- wurtzite InSb in P63mc, external pressure of 1 GPa: DFT (r2SCAN) density ρ 5.697 g/cm^3, mean NN distance 2.817 Å, shortest interatomic distance involving In 2.817 Å [experiment: InSb (F-43m) at ambient pressure: density = 5.78 g/cm³ (300 K)]
- orthorhombic LaCoGa2 in Cmcm: DFT (r2SCAN) density ρ 7.157 g/cm^3, mean NN distance 2.606 Å, lattice parameter a 4.284 Å, b 17.38 Å, unit-cell parameter c 4.203 Å, average distance from the Ga site to its first coordination shell 2.439 Å
- monoclinic LiAgPb2S3 in Cm: DFT-PBEsol density ρ 6.504 g/cm^3, mean NN distance 2.523 Å, lattice parameter a 13.03 Å, b 4.169 Å, unit-cell parameter c 6.634 Å, cell angle beta (conventional cell) 117.6 °
- triclinic CuMoSe4 in P1, P1 ordered phase, 67% dissimilar pairs: DFT-PBEsol density ρ 6.790 g/cm^3, mean NN distance 2.436 Å, lattice parameter a 8.103 Å, b 8.279 Å, unit-cell parameter c 8.648 Å
- PbCd2Se3 in P21/m: DFT-PBEsol density ρ 7.490 g/cm^3, mean NN distance 2.716 Å, lattice parameter a 7.075 Å, b 3.993 Å, unit-cell parameter c 10.63 Å, cell angle beta (conventional cell) 98.89 °
- rhombohedral La2NiCdO6 in R3, R3 ordered phase, 71% dissimilar pairs: DFT (r2SCAN) density ρ 6.794 g/cm^3, mean NN distance 2.023 Å
- LaYSbAs in R3m: DFT (r2SCAN) density ρ 5.920 g/cm^3, mean NN distance 3.042 Å, lattice parameter a 4.374 Å, unit-cell parameter c 21.56 Å, mean bond length between the As site and its 6 nearest neighbours 3.037 Å
- orthorhombic Ti3ZrC3 in Cmcm: DFT (r2SCAN) density ρ 5.240 g/cm^3, mean NN distance 2.134 Å, lattice parameter a 8.992 Å, b 8.832 Å, unit-cell parameter c 4.323 Å, mean bond length between the Zr site and its 3 nearest neighbours 2.261 Å
- orthorhombic NbCo2Al6 in Fmmm: DFT-PBEsol density ρ 4.896 g/cm^3, mean NN distance 2.494 Å, lattice parameter a 4.265 Å, b 9.055 Å, unit-cell parameter c 13.09 Å, mean bond length between the Co site and its 14 nearest neighbours 2.777 Å
- cubic CoFe2Si in Fm-3m: DFT-PBEsol density ρ 7.865 g/cm^3, mean NN distance 2.388 Å, lattice parameter a 5.516 Å, mean bond length between the Co site and its 8 nearest neighbours 2.388 Å [experiment: a = 5.64 Å (295 K, powder XRD with Si standard)]
- monoclinic In2Se in C2/m: DFT-PBEsol density ρ 6.514 g/cm^3, mean NN distance 2.814 Å, lattice parameter a 11.88 Å, b 4.348 Å, unit-cell parameter c 7.962 Å, cell angle beta (conventional cell) 130.0 ° [experiment: In2Se (phase not stated): density = 6.17 g/cm³]
- cubic AuSb2 in Fm-3m: DFT-PBEsol density ρ 9.421 g/cm^3, mean NN distance 2.932 Å, lattice parameter a 6.772 Å, mean bond length between the Sb site and its 4 nearest neighbours 2.932 Å [experiment: a = 6.656 Å (diffraction); AuSb2 (aurostibite, pyrite type, Pa-3): density = 9.98 g/cm³ (synthetic material)]
- wurtzite ZnS: hybrid DFT (HSE06) density ρ 4.049 g/cm^3, mean NN distance 2.349 Å, lattice parameter a 3.834 Å, unit-cell parameter c 6.279 Å, shortest interatomic distance involving Zn 2.349 Å [experiment: density = 4.09 g/cm³ (wurtzite 2H, X-ray density), a = 3.82, c = 6.26 Å (hexagonal)]
- A15 V3Au in Pm-3n, +1% uniaxial strain along [110]: DFT (r2SCAN) density ρ 10.19 g/cm^3, mean NN distance 2.493 Å, shortest V–neighbor distance in the first coordination shell 2.419 Å, longest V–X distance (X = first-shell neighbor) 2.996 Å, mean transverse strain ε_trans -0.353 %
- YAu4Hg2 in I4/mmm: DFT (r2SCAN) density ρ 14.79 g/cm^3, mean NN distance 2.839 Å, lattice parameter a 7.208 Å, unit-cell parameter c 5.523 Å, mean bond length between the Hg site and its 10 nearest neighbours 2.914 Å
- monoclinic TiTaAl6 in C2/m: DFT (r2SCAN) density ρ 5.191 g/cm^3, mean NN distance 2.698 Å, lattice parameter a 9.369 Å, b 3.823 Å, unit-cell parameter c 7.647 Å, cell angle beta (conventional cell) 114.1 °